Calculations on CaLu$_{3}$O$_{2}$N$_{2}$ (P4/mmm) with DFT (PBE) yield a ΔH$_{f}$ of -2.27 eV per atom. Calculations on ZrTe$_{2}$ (zirconium ditelluride) (P6$_{3}$mc) with r²SCAN+D4 yield a ΔH$_{f}$ of -1.06 eV per atom. In experiments on ZrTe2 (P-3m1), the formation enthalpy is -294.1 kJ/mol (powder, 298.15 K, fluorine combustion calorimetry). Calculations on NiPdIn$_{2}$ (Fm$\bar{3}$m) with r²SCAN+rVV10 yield a ΔH$_{f}$ of -0.33 eV per atom. With DFT (r2SCAN), we obtain for La$_{2}$ZnTiO$_{6}$ (lanthanum zinc titanate) (R$\bar{3}$) a ΔH$_{f}$ of -3.26 eV per atom. Calculations on PbZnF$_{6}$ (R$\bar{3}$) with optB86b-vdW yield a ΔH$_{f}$ of -2.13 eV per atom. With DFT (LDA), we obtain for MgPdSn (F$\bar{4}$3m) a ΔH$_{f}$ of -0.58 eV per atom. With DFT (r2SCAN), we obtain for orthorhombic scandium molybdate a ΔH$_{f}$ of -2.68 eV per atom. Calculations on CeCo2Si2 (I4/mmm, no. 139) with DFT (r2SCAN) yield a ΔH$_{f}$ of -0.70 eV per atom. Calculations on Nb4Hg2C3 (P-3m1) with r²SCAN+rVV10 yield a ΔH$_{f}$ of -0.51 eV per atom. Calculations on PbGe(BO3)2 (R-3) with DFT (PBEsol) yield a ΔH$_{f}$ of -2.00 eV per atom. With r²SCAN+rVV10, we obtain for Ca$_{2}$RuSi (P4/nmm) a ΔH$_{f}$ of -0.51 eV per atom. Calculations on α-quartz germanium dioxide (P3$_{1}$21) (no spin) with HSE06+D3 yield a ΔH$_{f}$ of -1.71 eV per atom. In the lab, GeO2 (quartz type, P3121) shows a formation enthalpy of -131.7 kcal/mol, or -1.904 eV/atom. Calculations on In$_{2}$SiSe$_{3}$ (P$\bar{1}$) with r²SCAN+rVV10 yield a ΔH$_{f}$ of -0.43 eV per atom. With DFT (r2SCAN), we obtain for ScNiC$_{2}$ (P4/nmm) a ΔH$_{f}$ of -0.37 eV per atom. With DFT (r2SCAN), we obtain for LaAgSi (I4$_{1}$md) a ΔH$_{f}$ of -0.57 eV per atom. With r²SCAN+rVV10, we obtain for olivine-type Mg$_{2}$GeSe$_{4}$ a ΔH$_{f}$ of -0.99 eV per atom. Calculations on Ca$_{2}$MgH$_{2}$O$_{2}$ (I4/mmm) with r²SCAN+rVV10 yield a ΔH$_{f}$ of -1.96 eV per atom. Calculations on ScNiGa2 (Cmcm) with DFT (r2SCAN) yield a ΔH$_{f}$ of -0.69 eV per atom. With rev-vdW-DF2, we obtain for Ag$_{2}$PdTiO$_{6}$ (C2/m) a ΔH$_{f}$ of -1.00 eV per atom. Calculations on TiO$_{2}$ (titanium dioxide) (P4/nmm) with r²SCAN+D4 yield a ΔH$_{f}$ of -3.08 eV per atom. As measured, TiO2 (TiO2 type) has a formation enthalpy of -945 kJ/mol. Calculations on LiCdAlF6 (P-31c) with DFT (r2SCAN) yield a ΔH$_{f}$ of -3.28 eV per atom. With r²SCAN+rVV10, we obtain for rock-salt YS (Fm-3m) a ΔH$_{f}$ of -2.31 eV per atom. With DFT (r2SCAN), we obtain for LiBi$_{2}$Te$_{4}$ (R$\bar{3}$m) a ΔH$_{f}$ of -0.37 eV per atom. With r²SCAN+rVV10, we obtain for PbMg2I6 (P-3m1) a ΔH$_{f}$ of -0.85 eV per atom.